DFT results

Calculations on a freestanding sheet of HfSe₄V with GGA-PBE yield a work function of 5.31 eV. Calculations on N₅Ti₄Zr [R3̄m] with GGA-PBE yield a lattice constant a of 3.057 Å, a lattice constant c of 37.45 Å, a density of 5.797 g/cm³, a mean distance to the nearest neighbour of 2.148 Å, a shortest distance from Zr to its first shell of neighbours of 2.256 Å and a longest distance from Zr to its first shell of neighbours of 2.256 Å. Calculations on GeO₈Si₃ [P3] (under 1.5 GPa) with GGA-PBEsol yield an electron effective mass of 0.61 electron masses. Calculations on a freestanding sheet of vanadium(III) oxychloride (VOCl) (isotropic in-plane strain of -2%) with r2SCAN+rVV10 yield an electron affinity of 5.56 eV. With r2SCAN+D3(BJ), we obtain for MoSTe [R3m] a lowest optical phonon at the zone centre (negative if imaginary) of 165.1 cm⁻¹. In the lab, GeSe (Pnma) shows a volume of 22.57 Å³/atom (diffraction). Calculations on rhombohedral germanium selenide with rev-vdW-DF2 yield a volume of 23.1 Å³ per atom. With GGA-PBEsol, we obtain for Ag₄Bi₂Na [R3̄m] a volume of 22.7 Å³ per atom. Calculations on a freestanding sheet of tantalum disulfide (TaS₂) with rev-vdW-DF2 yield a work function of 6.11 eV. Calculations on YScAl2O6 [P-3m1] (-0.5% biaxial strain in the (10-10) plane) with GGA-PBE yield a lattice constant c of 11.51 Å, a density of 4.192 g/cm³, a mean distance to the nearest neighbour of 1.931 Å, a shortest distance from Al to its first shell of neighbours of 1.838 Å, a longest distance from Al to its first shell of neighbours of 1.945 Å and a strain normal to the (10-10) plane of 0.488 %. Calculations on HfTi3O8 [Immm] (+3.6% biaxial strain in the (001) plane) with r²SCAN yield a hole mass (harmonic mean over directions) of 2.094 m_e and a mean in-plane stress, positive in tension of 19.24 GPa. Measurements on MgAl2O4 (Fd-3m) find a volume of 9.45 Å³/atom (diffraction). Calculations on magnesium aluminate (MgAl₂O₄) [I4/mmm] with rigid-ion Morse (force field) yield a volume of 9.8 Å³ per atom. With PBE+D3(BJ), we obtain for WMo3S6Se2 [Cm] (at 1.5 GPa) a calculated band gap of 0.66 eV. With GGA-PBEsol, we obtain for beta-silicon nitride [P6₃/m] (under biaxial strain of +1% in the (101̄0) plane, other dimensions fixed) (remark: doubtful) an energy relative to the unstrained cell of 3.253 meV/atom. With rev-vdW-DF2, we obtain for BrNbSb [P3m1] a formation energy of -0.37 eV per atom. With GGA-PBEsol, we obtain for AuAgCd2 [Fm-3m] a density of states within about 0.2 eV of the Fermi level of 0.246 states/eV per atom, a mean Fermi velocity of 14.60 10⁵ m/s, a shear modulus (Hill average) of 18.17 GPa, a Young's modulus (Hill average) of 51.62 GPa, an elastic constant C11 of 109.6 GPa and an elastic constant C12 of 108.0 GPa. Calculations on Hf₃Si₅Ti₂Zr₂ [C2] (under 1.5 GPa) with GGA-PBEsol yield a calculated band gap of 0.00 eV. Measurements on Fe (Im-3m) find a volume of 11.76 Å³/atom (298 K, diffraction). With GGA-PBE, we obtain for bcc iron [Im3̄m] a volume of 11.4 Å³ per atom. With GGA-PBE, we obtain for ScZnInO4 [R3m] (+2% biaxial strain in the (0001) plane, other dimensions held) an energy relative to the unstrained cell of 10.76 meV/atom and a mean in-plane stress, positive in tension of 6.622 GPa. With GGA-PBE, we obtain for MoO₁₂W₃ [Pmm2] ((001)-plane biaxial strain: -4.5%) (remark: doubtful: the gap is so narrow that the bands may be inverted) an electron effective mass of 0.24 electron masses. Calculations on GeIn₂O₇Si [Cm] with HSE06@PBE yield a calculated band gap of 4.24 eV. With GGA-PBE, we obtain for TaTi2MoCN3 [P3m1] (on the lattice of TaMoW2CN3) a density of states at the Fermi level of 0.504 states/eV per atom, a spin polarisation near the Fermi level of -4.01 % and a largest spin moment on one atom of 0.381 μB. Measurements on SrHfO3 (Pnma) find a band gap of 6.1 eV (film, spectroscopic ellipsometry). Calculations on strontium hafnate (SrHfO₃) [R3m] (under 10 GPa) with GGA-PBEsol yield a calculated smallest direct gap of 3.941 eV. Calculations on Al₂GaIn₃Sb₆ [P3m1] with SCAN yield a calculated band gap of 0.00 eV. Calculations on Ba2TiSnO6 [Fm-3m] with GGA-PBEsol yield a calculated band gap of 2.96 eV. Calculations on Co₆TaTi [P4/mmm] with GGA-PBE yield a volume of 12.0 Å³ per atom. Experiment gives BN (cubic, F-43m) a shear modulus of 405 GPa (polycrystal, 298 K, binderless sintered, grain size 2-12 um). Experiment gives BN (phase not stated) a Young's modulus of 33.8 GPa (ceramic, 298 K, perpendicular to grain). With rev-vdW-DF2, we obtain for boron nitride (BN) [P6̄m2] a shear modulus (Hill average) of 96.29 GPa, a Young's modulus (Hill average) of 235.0 GPa, an elastic constant C11 of 888.9 GPa, an elastic constant C12 of 201.1 GPa and an elastic constant C13 of -0.60 GPa. With HSE06@PBE, we obtain for HfS₂Se₂Sn [P3m1] (under biaxial strain of +3% in the (0001) plane, other dimensions fixed) a calculated smallest direct gap of 2.127 eV. Calculations on N₂OSiZr [Cc] with SevenNet-0+D3(BJ) (machine-learned potential) (remark: without LO-TO splitting) yield a highest zone-center phonon of 989 cm⁻¹. With GGA-PBE, we obtain for AgAlCoCu [I4̄m2] ((001)-plane biaxial strain: -2%) a density of states within about 0.4 eV of the Fermi level of 0.859 states/eV per atom and a largest spin moment on one atom of 0.954 μB. Calculations on Bi₂FeLuO₆ [R3] with PET-OMat-S (machine-learned potential) yield a shear modulus (Hill average) of 42.52 GPa, a Young's modulus (Hill average) of 111.2 GPa, an elastic constant C11 of 185.0 GPa, an elastic constant C12 of 102.7 GPa, an elastic constant C13 of 48.92 GPa and an elastic constant C33 of 129.5 GPa. Calculations on phosphorus (P) [Cmce] ((010)-plane biaxial strain: -0.5%) with TPSS yield a density of states within about 0.2 eV of the Fermi level of 0.038 states/eV per atom. With GGA-PBEsol, we obtain for Al₃In₂N₈Y₃ [Cm] (under biaxial strain of -2.4% in the (001) plane, other dimensions fixed) an energy relative to the unstrained cell of 20.21 meV/atom and a mean in-plane stress, positive in tension of -11.97 GPa.